DFT results

In experiments on ScAlO3 (Pnma) at ambient pressure, the volume is 9.30 Å³/atom (diffraction).
Q: What does PBEsol give for scandium aluminate (ScAlO₃) [I4/mcm] (at 4 GPa)?
A: The volume per atom is 9 Å³/atom.

Task: estimate the PET-OMAD-S (machine-learned potential) result for Pb3SSe2 [Immm].
Answer: volume per atom 28 Å³/atom

Q: What does LDA give for InB₃N₂As₂ [R3m] (at 12 GPa)?
A: The volume per atom is 11 Å³/atom.

Experiment gives SiO2 (P41212) a volume of 14.36 Å³/atom (301 K, diffraction).
Q: What does r2SCAN+rVV10 give for α-cristobalite silica?
A: The volume per atom is 13 Å³/atom.

Task: estimate the PBEsol result for MgLi₆Zn [P4/mmm].
Answer: volume per atom 18 Å³/atom

Task: estimate the PET-OMAD-S (machine-learned potential) result for Cd5Be3Te8 [Cm].
Answer: volume per atom 29 Å³/atom

When unstrained GdH3O3 (P63/m) is measured, the volume is 9.00 Å³/atom (diffraction).
Task: estimate the MACE-MPA-0 (machine-learned potential) result for GdH3O3 [P63/m] (+0.5% biaxial strain in the (0001) plane).
Answer: volume per atom 9 Å³/atom

Task: estimate the SevenNet-l3i5 (machine-learned potential) result for CoAl2Ni [Cm].
Answer: volume per atom 12 Å³/atom